Calculated properties

Experiment gives YbVO4 (I41/amd) a volume of 12.87 Å³/atom (diffraction). optB86b-vdW predicts that YbVO4 (space group I41/amd) has a mean atomic volume of 13.1 A^3/atom. BEEF-vdW gives Ni3V2O8 (space group Cmce) an elastic stiffness c33 of 202 GPa, an elastic stiffness c44 of 57.4 GPa and an elastic stiffness c66 of 55.9 GPa. Measurements on ZnSnAs2 (I-42d) find a = 5.851, c = 11.703 Å (experimental value quoted from earlier work). PBEsol predicts that chalcopyrite ZnSnAs2 has a unit-cell edge length a of 5.842 Å and a cell length c of 11.727 Å. In the lab, Ti4O7 (P-1) shows a volume of 10.60 Å³/atom (diffraction). revPBE predicts that Magnéli phase Ti4O7 has a mean atomic volume of 11.0 A^3/atom. optB86b-vdW gives orthorhombic CrAs a rigidity modulus μ of the isotropic aggregate of 74.0 GPa, a tensile modulus (isotropic) of 176 GPa, an orientation-averaged Poisson's ratio of 0.191, an elastic stiffness c11 of 184 GPa, an elastic stiffness c12 of 68.5 GPa and an elastic stiffness c13 of 63.4 GPa. As measured, MnPtSn (F-43m) has an ordered moment of 3.52 μB (cubic half-Heusler, for Mn, 2 K, powder neutron diffraction). revPBE predicts that C1b MnPtSn has a Mn spin moment of 3.85 Bohr magnetons. In experiments on Li2ZrF6 (P-31m), the volume is 11.09 Å³/atom (diffraction). SCAN predicts that trigonal Li2ZrF6 (space group P-31m, no. 162) has a mean atomic volume of 10.8 A^3/atom. When Ho (P63/mmc) is measured, a = 3.577, c = 5.619 Å (hexagonal). revPBE gives hcp Ho (space group P6_3/mmc, no. 194) a unit-cell edge length a of 3.641 Å and a cell length c of 5.650 Å. HSE06+D3 predicts that Mg3Al2Si3O12 (space group Ia-3d) (remark: the highest of several) has a long-wavelength LO phonon frequency ωLO of 1084 cm-1. When ZnGeP2 (I-42d) is measured, the smallest direct gap is 2.34 eV (chalcopyrite, 298 K, at Gamma). B3LYP predicts that chalcopyrite ZnGeP2 (space group I-42d) (on the r2SCAN structure) has a theoretical smallest direct band-gap energy Eg,dir of 2.55 eV. In experiments on ZrSe3 (P21/m), the optical gap is 1.1 eV (for indirect transitions, at room temperature, from a Tauc plot of absorption, on a single crystal). r2SCAN+rVV10 with independent particles and HSE06's gap, where absorption reaches 1 per μm predicts that monoclinic ZrSe3 (space group P2_1/m, no. 11) (at the r2SCAN+rVV10 geometry) (remark: by direct transitions alone, 0.61 eV above the indirect gap) has a theoretical Eg^opt of 1.64 eV. Experimentally, LiCu3TiS4 (P-43m) has a = 5.506 Å (single crystal, 293 K, single-crystal X-ray diffraction). PBE predicts that cubic LiCu3TiS4 (space group P-43m, no. 215) has a unit-cell edge length a of 5.514 Å. Measurements on GdFeO3 (Pnma) find a formation enthalpy of -1360 kJ/mol (298.15 K, solid-state electrochemical cells and DSC). HSEsol gives orthorhombic GdFeO3 (space group Pnma, no. 62) an enthalpy of formation of -2.78 eV/atom. r²SCAN predicts that K2CrO4 (space group Pnma) has a cohesive energy of 4.50 eV/atom. Experimentally, Ca3Ga3TaSi2O14 (P321) has a C11 of 156.4 GPa (296 K, at constant electric field), a C12 of 75.2 GPa (impedance and pulse-echo) and a C13 of 70.6 GPa (4.2 K, ultrasonic pulse-echo). vdW-DF2 gives catangasite (Ca3Ga3TaSi2O14) a rigidity modulus μ of the isotropic aggregate of 27.7 GPa, a tensile modulus (isotropic) of 75.9 GPa, an orientation-averaged Poisson's ratio of 0.372, an elastic stiffness c11 of 142 GPa, an elastic stiffness c12 of 67.0 GPa and an elastic stiffness c13 of 70.7 GPa. B3LYP predicts that monoclinic CuF2 (space group P2_1/c, no. 14) has a theoretical smallest direct band-gap energy Eg,dir of 4.66 eV.